| Compound | Symmetry | Case | Functional | Remark | Electron affinity [eV] | lab value |
|---|---|---|---|---|---|---|
| Ge$_2$SSe | Pmc2$_1$ | free-standing 2D crystal, 2 monolayers | rev-vdW-DF2 | doubtful | 3.79 | - |
| (11$\bar{2}$0) Al$_2$NP surface | P3m1 | 6.9 Å slab | HSE06+D3(BJ) | - | 3.37 | - |
| Sn$_3$S$_2$Se$_4$ | Cm | free-standing 2D crystal, 2 monolayers | PBE+D3(BJ) | doubtful | 5.12 | - |
| Bi$_2$Sb$_2$Se$_3$S$_3$ | Cm | free-standing 2D crystal, 1L nanosheet | PBE+D3(BJ) | doubtful | 5.10 | - |
| CdSn$_5$O$_6$ | Pm | free-standing 2D crystal, 1L nanosheet | PBE+D3(BJ) | doubtful | 3.21 | - |
| HfSiO$_4$ (hafnium orthosilicate) | Cmmm | (010)-oriented surface, 9.8 Å slab | r2SCAN meta-GGA | - | 5.42 | - |
| InGaSSe | P3m1 | sheet, 3 layers | DFT-LDA | doubtful | 4.90 | - |
| (11$\bar{2}$0) Ga$_2$AsSb surface | P3m1 | 4.2 Å slab | DFT (PBE) | - | 3.72 | - |
| BiSbSTe$_2$ | C2/m | free-standing 2D crystal, 1L nanosheet | PBE+D3(BJ) | - | 4.30 | - |
| (0001) β-silicon nitride surface | - | 7.3 Å slab | DFT (PBEsol) | - | 3.92 | Si3N4 (amorphous): electron affinity 2 eV |
| monoclinic HfO2 | P21/c | (001) surface, 7.8 Å film | HSE06@PBE | - | 2.36 | HfO2 (phase not stated): electron affinity 2.7 eV |
| (110) CsTlClI surface | P4mm | 10.3 Å slab | r2SCAN+D3(BJ) | - | 1.89 | - |
| (11$\bar{2}$0) Cd$_2$SeTe surface | P3m1 | 9.1 Å slab | DFT-LDA | - | 4.05 | - |
| (11$\bar{2}$0) ZnSnCTe surface | R3m | 3.8 Å slab | DFT-LDA | - | 4.61 | - |
| γ-InSe | R3m | sheet, 1 layer | HSE06@PBE | - | 4.11 | InSe (layered, R3m): electron affinity 4.45 eV (few layers) |
| (001) rock-salt rubidium bromide surface | - | 17.0 Å slab | DFT-LDA | - | 1.34 | - |
| (001) tetragonal scheelite bismuth orthovanadate surface | - | 5.8 Å slab | DFT (PBEsol) | - | 4.68 | - |
| (010) Ga$_5$P$_4$As surface | Cm | 7.9 Å slab | PBE0@PBE | - | 3.44 | - |
| WSSe | P$\bar{3}$m1 | free-standing 2D crystal, 2 monolayers | PBE+D3(BJ) | - | 4.22 | - |
| WMoS$_4$ | Pm | free-standing 2D crystal, 3 monolayers | HSE06@PBE | doubtful | 3.89 | - |
| CuNbO3 | R-3c | (11-20) surface, 10.3 Å film | rev-vdW-DF2 | - | 4.92 | - |
| MoAsF | R3m | sheet, 3 layers | PBE+D3(BJ) | doubtful | 5.61 | - |
| PbBr$_2$ (lead dibromide) | R$\bar{3}$m | free-standing 2D crystal, 5 monolayers | rVV10 | - | 4.57 | - |
| HfSiTe4 | Cmc21 | (110) surface, 7.6 Å film | LAK | - | 4.22 | - |